Q: What does r2SCAN+SOC give for YFe2GeSi (No. 107) (under biaxial strain of -0.75% in the (001) plane)?
A: The computed band gap is 0.00 eV.

Task: estimate the HSE06 result for D019 Ti3Ga.
Answer: computed band gap 0.00 eV

Task: estimate the r²SCAN result for SrSc2HfO6 (No. 146).
Answer: mass density 5.828 g/cc, average distance from each atom to its closest neighbor 2.095 Å, lattice constant a 5.534 Å, length of lattice vector c 14.57 Å and mean distance d_avg of the 6 nearest atoms from the Sc site 2.129 Å

Task: estimate the r²SCAN result for hexagonal PdTe.
Answer: lowest ω_opt(Γ) (< 0 if imaginary) 72.82 1/cm, phonon resistivity ρph perpendicular to c at room temperature 34.89 micro-ohm cm, phonon-limited electrical resistivity ρc at room temperature 22.50 micro-ohm cm, EPC constant λ 0.935 and conduction-electron mean free path at room temperature 4.423 nm
Measurements on PdTe (P63/mmc) find a resistivity of 61.7 μΩ cm (NiAs-type hexagonal, single crystal, 300 K, four-probe resistivity) and an electron–phonon coupling constant of 0.7 (polycrystal, by McMillan's formula, McMillan formula from Tc and a Debye temperature of 200 K).

Task: estimate the optPBE-vdW result for BiSbAs2 (No. 160).
Answer: near-Fermi-level density of states (DOS, window half-width ≈ 0.2 eV) 0.164 states/eV per atom

Q: What does PBEsol give for BeHgS2 (No. 8) (under biaxial strain of +0.75% in the (001) plane)?
A: The computed band gap is 1.12 eV.

Task: estimate the LDA result for ZrTiO4 (No. 5) (under biaxial strain of +1.5% in the (001) plane).
Answer: computed band gap 2.62 eV
When unstrained ZrTiO4 (alloy, Pbcn) is measured, the band gap is 3.65 eV (diffuse reflectance at room temperature).

Q: What does MS1 give for TiCo2Ge (Fm-3m)?
A: The computed band gap is 0.00 eV.

Task: estimate the r²SCAN result for ZrTiCo6Al4 (No. 139).
Answer: V/N 12.6 A^3/atom

Task: estimate the LDA (VWN) result for Fe3Si (No. 225) (-2.4% strain along the [001] axis, no transverse cell relaxation).
Answer: near-Fermi-level density of states (DOS, window half-width ≈ 0.2 eV) 1.008 states/eV per atom, avg. Fermi velocity vF 1.928 10⁵ m/s, spin polarisation near the Fermi level 16.63 % and maximum site-projected spin moment 2.450 μB
Experimentally, unstrained Fe3Si (DO3 ordered, Fm-3m) has an ordered moment of 1.35 μB (for Fe, polarized neutron diffraction).

Task: estimate the PBEsol result for La2Pt3Si (No. 25).
Answer: polycrystalline longitudinal sound velocity 3.615 km s⁻¹, transverse sound velocity vt of the polycrystalline aggregate 1.522 km s⁻¹ and Debye temperature from elastic constants 183.9 K

Task: estimate the HSE06+BSE result for AlBN2 (No. 115) (strained +0.75% in shear between [100] and [001]).
Answer: BSE refractive index at 589 nm 2.219